Compound; Symmetry; Case; experiment; Theory; Result
monoclinic Lu2O3; -; -; "Lu2O3 (Ia-3): Young's modulus 200 GPa (ceramic); Lu2O3 (Mn2O3 type, Ia-3): shear modulus 69.31 GPa (polycrystal, 293 K, 96% dense, resonance)"; DFT (PBE); "modulus of elasticity in shear 68 GPa; Young's modulus E 178 GPa"
CuK3C4; P63/mmc; -; -; hybrid DFT (HSE06); calculated band gap 3.98 eV
CoFeSi; P-3m1; -; -; DFT (r2SCAN); net spin moment 1.00 Bohr magnetons per atom
TlSe-type InTlTe2; -; -; volume 32.28 Å³/atom (diffraction); r2SCAN+rVV10; atomic volume 33.0 Å^3/atom
C8O4Se2; Pnnm; -; -; r2SCAN+D4; formation energy per atom 0.00 eV atom⁻¹
VZnTlO4; R3; -; -; DFT (r2SCAN); atomic volume 17.7 Å^3/atom
Co3Fe3LiP4; P-6m2; -; -; DFT (r2SCAN); "maximum atomic magnetic moment μ_max 2.17 μ_B; magnetization 0.00 T; spin polarization ratio at the Fermi energy (absolute value) 0.0 %; energy gain of the FM state over the most stable alternative spin configuration -86.1 meV per magnetic atom"
MnLi3F5; Cmc21; -; -; DFT (PBE); net spin moment 0.00 Bohr magnetons per atom
Be4Ni2MnTi; I4/mmm; -; -; r2SCAN+rVV10; net spin moment 0.13 Bohr magnetons per atom
Re2NiBe2Si; Cmcm; no spin; -; DFT (r2SCAN); atomic volume 10.7 Å^3/atom
Cr2MgK4F11; C2/c; -; -; r2SCAN+U; ρ 3.09 g/cm³
Ti2K2O5; C2/m; -; -; DFT (r2SCAN); atomic volume 15.6 Å^3/atom
Co2BiF9; C2; -; -; r2SCAN+U; formation energy per atom -2.25 eV atom⁻¹
NaMoO3; Pm-3m; -; -; DFT (PBE); atomic volume 11.8 Å^3/atom
CuGd2Ge6; C2/m; -; -; r2SCAN+rVV10; "maximum atomic magnetic moment μ_max 7.08 μ_B; magnetization 0.00 T; spin polarization ratio at the Fermi energy (absolute value) 0.0 %; energy gain of the FM state over the most stable alternative spin configuration -8 meV per magnetic atom"
Mn4AsBr5; C2/m; -; -; r2SCAN+U+rVV10; formation energy per atom -0.98 eV atom⁻¹
SrB2O4; C2/c; -; -; hybrid DFT (HSE06); calculated band gap 6.83 eV
SO2; Aea2; -; -; r2SCAN+D4; net spin moment 0.00 Bohr magnetons per atom
Fe2MnZnO6; R3; -; -; DFT (PBE); "ρ 5.42 g/cm³; cohesive energy 4.71 eV atom⁻¹"
B6S; R-3m; -; -; DFT (r2SCAN); "ρ 2.59 g/cm³; cohesive energy 6.01 eV atom⁻¹"
MgGeP2; Pna21; -; MgGeP2 (sphalerite, F-43m): band gap 2.0 eV; hybrid DFT (HSE06); calculated band gap 2.13 eV
Rb2NaOsO6; Fmm2; -; -; PBE0; PBE0 band gap 3.41 eV
Si3N2H7Br7; P1; -; -; r2SCAN+D4; atomic volume 22.8 Å^3/atom
LiMn3C; Pm-3m; -; -; DFT (r2SCAN); "maximum atomic magnetic moment μ_max 3.23 μ_B; magnetization 0.00 T; spin polarization ratio at the Fermi energy (absolute value) 0.0 %; energy gain of the FM state over the most stable alternative spin configuration -95 meV per magnetic atom"
BeRhLi; P4/nmm; -; -; DFT (r2SCAN); atomic volume 12.7 Å^3/atom
AuTlF4; P4/mbm; -; -; HSE06, on r2SCAN's cells; dE_g/dP (HSE06) -245.9 meV per GPa
zinc blende CuBr; -; -; formation enthalpy -104.6 kJ/mol (298 K); r2SCAN+D3; formation energy per atom -0.28 eV atom⁻¹
TiLiN2; R-3m; -; -; DFT (r2SCAN); formation energy per atom -0.99 eV atom⁻¹
InCsTe2; I4/mcm; -; band gap 2.16 eV; hybrid DFT (HSE06); calculated band gap 2.06 eV
Li3FePdO5; P21/m; -; -; r2SCAN+U; calculated E_g^dir 1.62 eV
VRhO4; P21; -; -; hybrid DFT (HSE06); calculated E_g^dir 1.50 eV
V2Ba2Na3Se8; P2; -; -; DFT (r2SCAN); formation energy per atom -1.37 eV atom⁻¹